## InAl5N6 [R32]
DFT (PBE) results
V/N: 10.9 Å3/atom

## orthorhombic W10GeSi5 [No. 42], ε_[010] = +2.4%, uniaxial
PET-MAD-S 1.6 (machine-learned potential) results
strain energy: 7.670 meV atom⁻¹
tension-positive uniaxial stress: 7.179 GPa

## orthorhombic ScB2N3 [No. 42]
rVV10 results
V/N: 10.2 Å3/atom

## Mo4S4SeTe3 [Pm]
PET-OMat-S+D3(BJ) (machine-learned potential) results
Hill shear modulus: 29.51 GPa
polycrystalline Young's modulus (Hill): 74.12 GPa
VRH Poisson's ratio: 0.256

## orthorhombic Ba2ScTaO6 [No. 25], ε_[100] = -3%, uniaxial
DFT (PBEsol) results
calculated VBM–CBM gap: 1.57 eV
observed: unstrained Ba2ScTaO6 (Fm-3m): band gap = 4.66 eV (powder, diffuse reflectance)

## Co3NiSi4 [R3], -1% biaxial strain in the (11-20) plane
GFN1-xTB (tight binding) results
V/N: 11.6 Å3/atom

## cubic perovskite barium ruthenate [No. 221]
DFT (PBEsol) results
density: 7.539 g/cm^3
average distance from each atom to its closest neighbor: 2.155 Å
lattice parameter a: 3.981 Å
average Ba-site bond length (12 nearest neighbors): 2.815 Å
observed: a = 4.006 Å (powder X-ray diffraction)

## tetragonal AlGaN2 [No. 123], ε_[110] = +1%, uniaxial
DFT (PBEsol) results
lattice parameter a: 2.938 Å
c-axis length: 4.131 Å
density: 5.811 g/cm^3
average distance from each atom to its closest neighbor: 2.064 Å
minimum first-shell distance around Al: 2.064 Å
first-shell Al bond distance (max.): 2.091 Å

## Mn3FeP4 [Pm], +1.5% biaxial strain in the (010) plane
MACE-MPA-0 (machine-learned potential) results
strain energy: 7.043 meV atom⁻¹
average in-plane stress (tensile positive): 6.512 GPa

## monoclinic YGa2AlN4 [No. 6]
DFT (PBEsol) results
average Y-site bond length (4 nearest neighbors): 2.189 Å

## LaScAl2O6 [Fm-3m]
DFT (PBEsol) results
effective mass of electrons: 0.70 m0

## PbO (lead(II) oxide), nanosheet, uniaxial strain of +1.5% in the sheet plane, transverse to the shortest primitive vector
rSCAN results
calculated VBM–CBM gap: 2.88 eV

## cubic aluminum antimonide
r²SCAN+D3(BJ) results
calculated direct gap Eg,dir: 1.824 eV
observed: smallest direct gap = 2.22 eV

## hexagonal CrAl5 [No. 182], under biaxial strain of +0.75% in the (0001) plane
DFT (PBE) results
lattice parameter a: 4.865 Å
c-axis length: 8.730 Å
density: 3.469 g/cm^3
average distance from each atom to its closest neighbor: 2.713 Å
minimum first-shell distance around Cr: 2.707 Å
first-shell Cr bond distance (max.): 2.809 Å

## rhombohedral GeBiSbTe4 [No. 166], +2% axial strain along [1-100] at fixed cross-section
r²SCAN+rVV10 results
directional harmonic mean hole mass ⟨1/mh*⟩⁻¹: 0.097 m0

## Ir2Pd2GeSi3 [Pm]
PET-OMat-S (machine-learned potential) results
bulk elastic modulus: 162 GPa

## trigonal Sn5S3Se7 [No. 156], under biaxial strain of +1.5% in the (0001) plane
rev-vdW-DF2 results
strain energy: 3.835 meV atom⁻¹
average in-plane stress (tensile positive): 1.604 GPa

## monoclinic Nb3AsP2 [No. 5], under biaxial strain of -0.8% in the (001) plane
DFT (r2SCAN) results
first-shell P bond distance (max.): 2.587 Å
(001) out-of-plane strain: 0.336 %

## NbMo [Pm-3m]
optB88-vdW results
V/N: 16.8 Å3/atom

## hexagonal V3Mn3Sn2 [No. 187], (0001)-plane biaxial strain: +1.6%, cell clamped out of plane
DFT (PBEsol) results
average distance from each atom to its closest neighbor: 2.543 Å
minimum first-shell distance around V: 2.452 Å
first-shell V bond distance (max.): 3.131 Å

## AuCu5Sn4Bi2 [Cm]
SCAN results
electronic density of states near the Fermi level (within about 0.4 eV): 0.365 states/eV per atom

## monoclinic ZrMo2O8 (zirconium molybdate) [No. 15], ε_[100] = +1%, uniaxial
SevenNet-0 (machine-learned potential) results
V/N: 13.7 Å3/atom
observed: unstrained ZrMo2O8 (C2/c): volume = 13.00 Å³/atom (diffraction)

## trigonal WMoN2 [No. 164], ε_[0001] = +1.5%, uniaxial
DFT (PBE) results
V/N: 10.2 Å3/atom

## rhombohedral MgGeN2 (magnesium germanium nitride) [No. 160], under 15 GPa pressure
PET-OMAD-S (machine-learned potential) results
V/N: 11.0 Å3/atom